Calculated properties

With r2SCAN+rVV10, we obtain for the cesium potassium lanthanum chloride CsK2LaCl6 [Fm-3m] an atomic volume of 42.5 Å3/atom.

Calculations on SrCd4O5 [I4/m] with HSE06 yield an atomic volume of 13.8 Å3/atom.

With r²SCAN, we obtain for the cesium lead vanadium oxide CsPbVO4 [Pnma] an atomic volume of 18.5 Å3/atom.

Calculations on the lithium scandium carbide LiSc2C [P-3m1] with r²SCAN yield an atomic volume of 19.5 Å3/atom.

With r2SCAN+rVV10, we obtain for YAuTe2 [P-3m1] an atomic volume of 27.7 Å3/atom.

Calculations on the barium nickel phosphide BaNiP2 [Pmma] with r²SCAN yield an atomic volume of 24.0 Å3/atom.

With PBE0, we obtain for the rubidium potassium cadmium fluoride Rb2KCdF5 [P4/mmm] an atomic volume of 20.4 Å3/atom.

Calculations on CsAgF4 [I4/mcm] with r²SCAN yield an atomic volume of 20.7 Å3/atom.

With PBE, we obtain for NaMnSi2O6 [C2/c] an atomic volume of 11.0 Å3/atom. When it is measured, the volume is 10.60 Å³/atom (diffraction).

Calculations on the K-Au-Bi compound KAu2Bi [P63/mmc] (non-spin-polarized) with r²SCAN yield an atomic volume of 30.8 Å3/atom.

Calculations on the Nb-Pt compound NbPt2 [I4/mmm] with r²SCAN yield an atomic volume of 16.2 Å3/atom. Experimentally, NbPt2 (Immm) has a volume of 15.60 Å³/atom (diffraction).

With PBE, we obtain for ferroelectric LiTaO3 [R3c] an atomic volume of 10.8 Å3/atom. When it is measured, the volume is 10.57 Å³/atom (293 K, diffraction).

With r²SCAN, we obtain for the protactinium osmium rhodium phosphide Pa3Os2RhP3 [P-6m2] an atomic volume of 18.2 Å3/atom.

With r²SCAN, we obtain for Ag2XeF6 [Cmce] an atomic volume of 16.5 Å3/atom.

Calculations on Tl2Hf3Se4Br6 [R-3] with r2SCAN+rVV10 yield an atomic volume of 29.3 Å3/atom.

Calculations on BiTeBr [P3m1] with r2SCAN+rVV10 yield an atomic volume of 35.1 Å3/atom.

With PBE, we obtain for the yttrium aluminum germanide Y2AlGe2 [P4/mbm] an atomic volume of 21.4 Å3/atom.

Calculations on the sodium platinum hydride Na2PtH6 [Fm-3m] with PBE yield an atomic volume of 11.1 Å3/atom.

Calculations on AlSb [F-43m] with PBE yield an atomic volume of 30.2 Å3/atom. As measured, it has a volume of 28.86 Å³/atom (diffraction).

Calculations on the barium nickel silicide BaNiSi3 [I4mm] with r²SCAN yield an atomic volume of 18.5 Å3/atom.

Calculations on the calcium molybdenum sulfide CaMo6S8 [P-1] (non-spin-polarized) with r²SCAN yield an atomic volume of 20.4 Å3/atom.

With r²SCAN, we obtain for Fe5AlSi2 [R-3m] an atomic volume of 10.7 Å3/atom.

With r2SCAN+U, we obtain for V2P2O7 [C2/m] an atomic volume of 11.2 Å3/atom.

Calculations on the cesium sodium iron arsenide CsNa2FeAs2 [C2/m] with r²SCAN yield an atomic volume of 27.2 Å3/atom.